Crystal; Symmetry; System; Method; Remark; Result; experiment
GeCSi₁₀; Cm; +3.38% shear strain between [010] and [001]; r2SCAN; without LO-TO splitting; ω_max(Γ) 683 1/cm; -
KLaHf₂O₆; P4/mmm; -; HSE06@PBE; -; calculated Eg^dir 5.481 eV; -
HfSi₂O₆; C222; -; LDA; -; calculated Eg^dir 5.034 eV; -
ordered Ba₀.₅Sr₀.₅Hf₀.₅Zr₀.₅O₃; P4/nmm; -; PBEsol; -; "unit-cell edge length a 5.860 Å; c 8.286 Å; density 6.895 g/cm3; average nearest-neighbor distance ⟨dNN⟩ 2.228 Å; minimum distance from Zr to its nearest neighbors 2.052 Å; maximum first-shell Zr–neighbour separation r_max 2.111 Å"; -
InGaO3; R32; -; PBE; doubtful; hole effective mass (harmonic mean over directions) 2.111 m0; -
MgSnN2; P3m1; at 8 GPa; MACE-MPA-0 (machine-learned potential); -; wavenumber of the lowest-lying optical phonon at the Brillouin zone centre (negative if imaginary) 120.4 1/cm; -
MnFePtNi₉; Amm2; +1.2% biaxial strain in the (001) plane; PBEsol; -; "unit-cell edge length a 3.568 Å; cell length b 5.067 Å; c 14.90 Å; density 10.28 g/cm3; average nearest-neighbor distance ⟨dNN⟩ 2.446 Å; minimum distance from Pt to its nearest neighbors 2.521 Å"; -
TiAs; P6₃/mmc; +1.5% shear strain between [1-100] and [11-20]; PBE; -; calculated E_gap 0.0 eV; -
ordered W₀.₅Mo₀.₅O₃; C2/m; -; PBE; doubtful: the gap is so narrow that the bands may be inverted; electron effective mass m* 0.23 m0; -
LiGaSTe; P3m1; -; SevenNet-l3i5 (machine-learned potential); without LO-TO splitting; ω_max(Γ) 307 1/cm; -
NiPt; P6̄m2; +2.4% uniaxial strain along [0001]; LDA; doubtful; strain energy per atom 6.425 meV/atom; -
InBN₂; C2/m; -; rev-vdW-DF2; -; "density 5.704 g/cm3; average nearest-neighbor distance ⟨dNN⟩ 1.626 Å; unit-cell edge length a 12.36 Å; cell length b 2.795 Å; c 5.615 Å; interaxial angle β in the conventional cell 112.7 degrees"; -
ordered Sn₀.₅Ge₀.₅Se₀.₅Te₀.₅; R3m; -1% biaxial strain in the (11-20) plane; LDA; doubtful: the gap is so narrow that the bands may be inverted; electron effective mass m* 0.33 m0; -
ordered CsSnCl₁.₅Br₁.₅; Cm; -; MACE-MPA-0 (machine-learned potential); -; "isotropic shear modulus μ (Hill approximation) 7.37 GPa; VRH Young's modulus 18.43 GPa; Poisson's ratio (Voigt–Reuss–Hill average) 0.251; isotropic aggregate VP 2.478 km s⁻¹; aggregate shear-wave velocity VS 1.429 km s⁻¹; θD^el 139.2 K"; -
NaP₂BiSe₆; P2₁; -; PBE; -; average volume per atom 27 A^3/atom; -
infinite-layer CaCoO₂; P4/mmm; -; vdW-DF-cx; -; formation energy per atom -2.2 eV per atom; -
ThPd; Pnma; +1.5% biaxial strain in the (001) plane; PBEsol; -; average volume per atom 24 A^3/atom; unstrained ThPd (Pnma): volume 24.25 Å³/atom (diffraction)
InGaAlN3; P3m1; -; PBEsol; without LO-TO splitting; ω_max(Γ) 757 1/cm; -
ordered In₀.₅Al₀.₅P₀.₅Sb₀.₅; R3m; +2% biaxial strain in the (0001) plane; rVV10; -; electronic DOS in a window of about ±0.2 eV centered on the Fermi energy 0.056 states/eV per atom; -
ordered Zr₀.₅Ti₀.₅O₂; I4₁/a; -; GW (G0W0@PBE); -; calculated Eg^dir 5.054 eV; Zr0.5Ti0.5O2 (alloy, Pbcn): band gap 3.65 eV (diffuse reflectance at room temperature)
TiNbC₂; P6₃mc; -; PET-OMat-S (machine-learned potential); -; average volume per atom 13 A^3/atom; -
ZrSiH3; Cmcm; -; PBE; -; formation energy per atom -0.2 eV per atom; -
Ir₃NiSi₄; Pm; -; SevenNet-0 (machine-learned potential); -; bulk modulus B 170 GPa; -
theta-Al₂O₃; -; -; LDA; -; electron effective mass m* 0.39 m0; -
PbSiCl₆; P312; -; PBE+D3(BJ); doubtful; hole effective mass (harmonic mean over directions) 2.795 m0; -
ordered Sn₀.₂Si₀.₈C; R3m; -; PBE; -; "unit-cell edge length a 3.193 Å; c 39.43 Å; density 4.165 g/cm3; average nearest-neighbor distance ⟨dNN⟩ 1.912 Å; minimum distance from Sn to its nearest neighbors 2.064 Å; maximum first-shell Sn–neighbour separation r_max 2.215 Å"; -
HfWN₂; P3̄m1; -; SevenNet-l3i5 (machine-learned potential); without LO-TO splitting; ω_max(Γ) 478 1/cm; -
Au5Cu3Sn8; P2/m; -1% uniaxial strain along [001]; PBEsol; -; calculated E_gap 0.0 eV; -
LaNbO4; P-4m2; -; SCAN; -; calculated Eg^dir 2.446 eV; LaNbO4 (C2/c): optical gap 4.35 eV (from a fit that allows for excitons, at an unstated temperature, by diffuse reflectance, on a powder)
PbSc2Te4; -; sheet; PBEsol; -; ionization energy 5.4 eV; -
Mg₂In₂O₅; P6₃/mmc; -; RPBE; -; calculated Eg^dir 1.777 eV; -
Co₂ZrSnH₆; Amm2; -; PET-OMat-S (machine-learned potential); without LO-TO splitting; ω_max(Γ) 1532 1/cm; -